DFT results

GW (G0W0@PBE) gives GaAlO3 (R3c) (at 10 GPa) a theoretical lowest direct band-gap energy E_dir of 6.807 eV. When GaAlO3 (alloy, R-3c) is measured, the band gap is 6.45 eV (film, XPS energy-loss onset).

DFT-LDA gives K3Ca2SbO6 (Fddd) (-3.6% uniaxial strain along [010]) a theoretical lowest direct band-gap energy E_dir of 2.853 eV.

HSE06@PBE predicts that ordered In0.5Ga0.5N (R-3m) has a theoretical lowest direct band-gap energy E_dir of 1.355 eV. When In0.5Ga0.5N (alloy, wurtzite, P63mc) is measured, the band gap is 1.75 eV (film, 295 K, optical absorption).

hybrid DFT (HSE06) predicts that a nanosheet of ordered W0.5Mo0.5Se2 (+1.2% in-plane uniaxial strain perpendicular to the shortest lattice vector) has a theoretical lowest direct band-gap energy E_dir of 2.042 eV.

PBE0@PBE predicts that ordered Hf0.5Zr0.5O2 (P2_1) ((010) in-plane biaxial strain of +2.4%) has a theoretical lowest direct band-gap energy E_dir of 6.541 eV.

PBEsol0 gives zinc-blende aluminum phosphide (F-43m) ((110) in-plane biaxial strain of -1.2%) a theoretical lowest direct band-gap energy E_dir of 4.633 eV. When unstrained AlP (zincblende, F-43m) is measured, the smallest direct gap is 3.62 eV (300 K, excitonic gap, photoluminescence).

DFT (PBE) predicts that wurtzite boron nitride ((11-20) in-plane biaxial strain of +0.8%) has a theoretical lowest direct band-gap energy E_dir of 8.195 eV. In experiments on BN (hexagonal (h-BN), P63/mmc), the smallest direct gap is 6.45 eV (film, doped, 300 K, photocurrent excitation spectroscopy).

PBE0 gives Ga4TeSeS2 (P3m1) a theoretical lowest direct band-gap energy E_dir of 1.529 eV.

DFT-LDA predicts that ordered MoS0.75Se1.25 (P3m1) (P3m1 atomic arrangement with 10% mixed pairs) has a theoretical lowest direct band-gap energy E_dir of 0.984 eV.

AM05 predicts that anatase HfO2 (I41/amd) has a theoretical lowest direct band-gap energy E_dir of 4.733 eV. Experimentally, HfO2 (phase not stated) has a smallest direct gap of 5.9 eV.

hybrid DFT (HSE06) gives Ba3TiO5 (I4/mcm) a theoretical lowest direct band-gap energy E_dir of 4.046 eV.

GLLB-SC gives KGaSe2 (I-42d) (+2.4% biaxial strain in the (001) plane) a theoretical lowest direct band-gap energy E_dir of 3.016 eV.

DFT (r2SCAN) gives Zr6TiGeO16 (C2) ((001) in-plane biaxial strain of -2.4%) a theoretical lowest direct band-gap energy E_dir of 4.091 eV.

PBE0@PBE gives WO3 (Pm-3m) (+1.5% uniaxial strain along [111]) a theoretical lowest direct band-gap energy E_dir of 3.715 eV. Experimentally, unstrained WO3 (P21/c) has a smallest direct gap of 3.5 eV (direct optical gap, photoelectrochemical).

DFT (PBE) predicts that SnGe2SiO8 (Pmmm) (-2% uniaxial strain along [010]) has a theoretical lowest direct band-gap energy E_dir of 1.309 eV.

DFT (PBEsol) predicts that ordered Mg0.5Cd0.5Te (I-42d) (under uniaxial strain of +2% in the [001] direction) has a theoretical lowest direct band-gap energy E_dir of 1.462 eV.

DFT (r2SCAN) predicts that Cs2PbSnCl6 (P4/mmm) has a theoretical lowest direct band-gap energy E_dir of 1.682 eV.

DFT (PBEsol) predicts that Zr3N2O3 (Cmcm) (+1% uniaxial strain along [001], other dimensions held) has a theoretical lowest direct band-gap energy E_dir of 2.881 eV.

HSE06@PBE gives HfSnS4 (P-3m1) (under uniaxial strain of +1.6% in the [11-20] direction) a theoretical lowest direct band-gap energy E_dir of 2.604 eV.

DFT (r2SCAN) gives GeZrO4 (Pc) (on the lattice of HfZrO4) a theoretical lowest direct band-gap energy E_dir of 3.254 eV.

PBE0@PBE predicts that Li4SnCO6 (C2) (at 16 GPa) has a theoretical lowest direct band-gap energy E_dir of 6.529 eV.

HSE06@PBE predicts that Ba4Hf3ZrS12 (P-1) (-3% axial strain along [001] at fixed cross-section) has a theoretical lowest direct band-gap energy E_dir of 2.107 eV.

GW (G0W0@PBE) predicts that tetragonal lead titanate (lattice parameters set to BaTiO3 values) has a theoretical lowest direct band-gap energy E_dir of 3.594 eV.

WC predicts that wurtzite silicon carbide has a theoretical lowest direct band-gap energy E_dir of 3.868 eV. Experiment gives SiC (3C, F-43m) a smallest direct gap of 5.8 eV (X5v-X1c critical point transition, assigned with band calculation, reflectivity).